- Pb2CGe (space group R3m, #160): GGA-PBEsol B0 56 GPa
- Hf2ZrS6 (space group Cm, #8), +2% uniaxial deformation along [100]: r2SCAN0 calculated VBM–CBM gap 2.67 eV
- Pt2CoNi (space group C2/m, #12): GGA-PBEsol DOS within ~0.2 eV of EF 1.100 states/eV per atom, average band velocity magnitude at EF 3.208 10⁵ m/s, spin polarization near the Fermi level -60.06 %, GH 119.2 GPa, polycrystalline Young's modulus (Hill) 309.5 GPa, largest local magnetic moment (spin contribution) 1.940 μB
- YScNb2Ge2 (space group P4mm): HSE average volume per atom 20.1 Å³ per atom
- Bi2In2S5O (space group P1, #1): r2SCAN+D3(BJ) (remark: doubtful: it includes the strain energy of another functional's geometry) formation energy -0.75 eV/atom
- Heusler ScPd2Sn: r2SCAN+SOC average volume per atom 17.5 Å³ per atom [experiment: volume 17.19 Å³/atom (diffraction)]
- ordered ScGa0.5Al1.5 (space group R-3m, #166): MACE-MPA-0 (machine-learned potential) B0 97 GPa
- CaCd2ZnSe4 (space group R3m, #160): evGW0@PBEsol calculated direct band gap 1.782 eV
- lanthana (space group R-3, #148): HISS calculated direct band gap 5.866 eV [experiment: La2O3 (C-form, Ia-3): optical gap 5.6 eV (film, onset of strong absorption, UV absorption edge)]
- CaCdHgF6 (space group Imm2, #44), fixed SrCaHgF6 cell: GGA-PBEsol ε(0) 12.8
- BiSbNb2O8 (space group I-4, #82): HSE calculated VBM–CBM gap 3.22 eV
- CsKGa2S4 (space group I422, #97): r²SCAN hole effective mass (harmonic mean over directions) 0.798 m_e, ω_max(Γ) of the simulation cell 376.3 cm⁻¹, mixing enthalpy with respect to I4/mcm KGaS2 and I4/mcm CsGaS2 8.551 meV per atom
- Ta2CoIr3 (space group R-3m, #166): r²SCAN (remark: doubtful: the cells may be in different spin or electronic states, so their differences needn't come from the stated change) average volume per atom 14.9 Å³ per atom
- Ti5W3 (space group P4/mmm, #123): PET-OMAD-S (machine-learned potential) GH 21.15 GPa, polycrystalline Young's modulus (Hill) 60.46 GPa, elastic stiffness c11 185.4 GPa, elastic stiffness c12 130.7 GPa, elastic stiffness c13 128.1 GPa, elastic stiffness c33 149.4 GPa
- CaNiSn2Ge (space group I4mm): PBEsol+DMFT maximum dynamically screened moment of a d shell in the paramagnetic state 0.028 μB, maximum equal-time d-shell moment 0.939 μB, m*/m_band 1.062
- chalcopyrite ZnSnN2 (space group I-42d), -1% biaxial strain in the (001) plane: r²SCAN (remark: without LO-TO splitting) maximum zone-center phonon frequency (no LO-TO splitting) 669 cm⁻¹